Computed values

Na₂Li₂CaP₂ in R-3m, No. 166 was studied in SG4, where its C33 equals 50.04 GPa, its C44 equals 28.85 GPa, its ν (Hill average) equals 0.197, its longitudinal wave speed cL in a polycrystal equals 6.180 km/s, its polycrystalline shear wave velocity equals 3.796 km/s and its θD^el equals 466.1 K. smithsonite (zinc carbonate) in R-3c, No. 167 (-2% biaxial strain in the (11-20) plane) was studied in DFT (r2SCAN) (remark: without LO-TO splitting), where its highest optical phonon frequency at Γ equals 1433 cm⁻¹. As measured, unstrained ZnCO3 (R-3c) has a highest zone-centre phonon of 1408 cm⁻¹ (powder, Raman). Ag₂Al₇ in P-31m, No. 162 was studied in DFT (PBEsol), where its resistivity ρ at 300 K equals 7 μΩ cm. Within hybrid DFT (HSE06), MoIr₂ in Cmcm, No. 63 is found to have a D(E) averaged from about 0.2 eV below to about 0.2 eV above EF of 0.484 states/eV per atom. Within hybrid DFT (HSE06), BeCuAs in R-3m, No. 166 is found to have a calculated bandgap energy of 1.1 eV. Ni₂AuIn in P4/mmm, No. 123 was studied in SCAN, where its heat of formation equals -0.1 eV/atom. ordered Mg₀.₅Hg₀.₅Te in Pmn2₁, No. 31 (at 1 GPa) was studied in hybrid DFT (HSE06), where its distance from Hg to its farthest first-shell neighbor equals 2.828 Å and its relative volume change equals -2.424 %. Within hybrid DFT (HSE06), MgLaCuP2 in P3m1 (-0.8% biaxial strain in the (11-20) plane) is found to have a volume per atom of 20 Å³ per atom. Zn₃AsCl₂I in Pm, No. 6 was studied in DFT (r2SCAN), where its As-site bond length averaged over the 4 nearest neighbours equals 2.364 Å. Within MACE-MPA-0 (machine-learned potential), MgCdSn₂O₆ in R3, No. 146 is found to have a volume per atom of 12 Å³ per atom. Within hybrid DFT (HSE06), Ga2GeSb2Te7 in P-3m1 (on the lattice of Sc2GeSb2Te7) is found to have a calculated bandgap energy of 0.0 eV. Hg2SiSe2S2 in P1 was studied in DFT (r2SCAN), where its ⟨ε∞⟩ equals 7.527 and its directionally averaged long-wavelength refractive index equals 2.744. Within vdW-DF, stannite Ag₂CoSnS₄ (-1.6% biaxial strain in the (100) plane) is found to have a net magnetization of 0.0 μ_B/atom. VTa3 in P4/mmm (on the lattice of VW3) was studied in DFT (PBEsol), where its D(E) averaged from about 0.2 eV below to about 0.2 eV above EF equals 1.364 states/eV per atom, its avg. Fermi velocity vF equals 4.870 10⁵ m/s, its unscreened plasma energy averaged over polarisation directions equals 9.032 eV, its ωp (basal plane) equals 8.973 eV, its c-axis unscreened plasma energy equals 9.150 eV and its orientationally averaged ρλ figure of merit equals 3.790 10⁻¹⁶ Ω m². Within DFT (PBEsol), NaBi₂TaO₆ in R3, No. 146 (+1.5% biaxial strain in the (10-10) plane) is found to have an εs of 28. Ti₄PdPt₃Ge₄ in P-43m, No. 215 was studied in DFT (PBEsol) (remark: without LO-TO splitting), where its highest optical phonon frequency at Γ equals 289 cm⁻¹. Within r²SCAN+rVV10, SnGe₃SeTe₃ in Pm, No. 6 (-1% biaxial strain in the (001) plane) is found to have a frequency of the lowest Γ-point optical mode (negative values denote imaginary frequencies) of 24.43 cm⁻¹. BeCdHg₃S₅ in R3m, No. 160 was studied in DFT (r2SCAN), where its frequency of the lowest Γ-point optical mode (negative values denote imaginary frequencies) equals 16.01 cm⁻¹. AgCuSb in F-43m, No. 216 (-4.5% biaxial strain in the (001) plane) was studied in LAK, where its volume per atom equals 21 Å³ per atom. Mg₂Y in P6/mmm, No. 191 was studied in DFT (LDA), where its D(E) averaged from about 0.2 eV below to about 0.2 eV above EF equals 0.751 states/eV per atom and its avg. Fermi velocity vF equals 4.335 10⁵ m/s. Within PET-OMat-S+D3(BJ) (machine-learned potential), Hg₇S₂Se₂Te₃ in R3m, No. 160 is found to have a GH of 12.52 GPa, a VRH Young's modulus of 34.31 GPa, a C11 of 64.83 GPa, a C12 of 33.32 GPa, a C13 of 32.17 GPa and a C33 of 72.66 GPa. InGa₂P₂As in I-4m2, No. 119 (at 2 GPa) was studied in DFT (r2SCAN), where its relative volume change equals -2.443 %. Within DFT (r2SCAN), monoclinic WO3 in P21/c (-2% uniaxial strain along [100]) is found to have a volume per atom of 13 Å³ per atom. As measured, unstrained WO3 (P21/c) has a volume of 13.24 Å³/atom (diffraction). Within hybrid DFT (HSE06), Cu₃SbS₄ in P-43m, No. 215 (remark: doubtful) is found to have a calculated bandgap energy of 0.4 eV. In experiments on Cu3SbS4 (famatinite, I-42m), the band gap is 0.74 eV (298 K). Mg₂AlTaO₆ in Fm-3m, No. 225 was studied in DFT (r2SCAN) (remark: without LO-TO splitting), where its highest optical phonon frequency at Γ equals 979 cm⁻¹. Within DFT (PBEsol), pyrochlore Sc2Si2O7 in Fd-3m (at 8 GPa) is found to have a volume per atom of 9 Å³ per atom. Experimentally, Sc2Si2O7 (C2/m) at ambient pressure has a volume of 11.47 Å³/atom (diffraction). Al₅N₂As₂Sb in R3m, No. 160 was studied in DFT (PBEsol) (remark: without LO-TO splitting), where its highest optical phonon frequency at Γ equals 686 cm⁻¹. Li in Im-3m (-1.2% uniaxial strain along [001]) was studied in WC, where its D(E) averaged from about 0.2 eV below to about 0.2 eV above EF equals 0.484 states/eV per atom, its avg. Fermi velocity vF equals 8.432 10⁵ m/s, its unscreened plasma energy averaged over polarisation directions equals 6.645 eV, its ωp (basal plane) equals 6.638 eV, its c-axis unscreened plasma energy equals 6.659 eV and its orientationally averaged ρλ figure of merit equals 9.665 10⁻¹⁶ Ω m². As measured, unstrained Li (Im-3m) has a plasma energy of 6.4 eV (by fitting optical data) and a plasma energy of 6.4 eV (Drude fit to optical data). Within DFT (r2SCAN), Cs₂Au₂Se₃S in Amm2, No. 38 is found to have a density ρ of 6.019 g cm⁻³, an avg. NN distance rNN of 2.751 Å, an a-axis length of 3.715 Å, a b of 11.58 Å, a c lattice constant of 11.92 Å and a Cs-site bond length averaged over the 14 nearest neighbours of 3.843 Å. SrCaSn₂TeS₃ in Pm, No. 6 was studied in PET-OMat-S (machine-learned potential), where its volume per atom equals 29 Å³ per atom. Within hybrid DFT (HSE06), MgBe5S2Te4 in P3m1 (+1.5% uniaxial strain along [0001]) is found to have a calculated smallest direct gap of 1.690 eV, an E_strain of 1.947 meV/atom and a stress along the uniaxial loading direction (positive for tension) of 1.964 GPa. Within G0W0+BSE, La₂ZnPtO₆ in R-3, No. 148 (remark: doubtful) is found to have a binding energy Eb of the lowest-energy direct exciton of 0.826 eV and a n(589 nm) with excitonic effects of 2.311.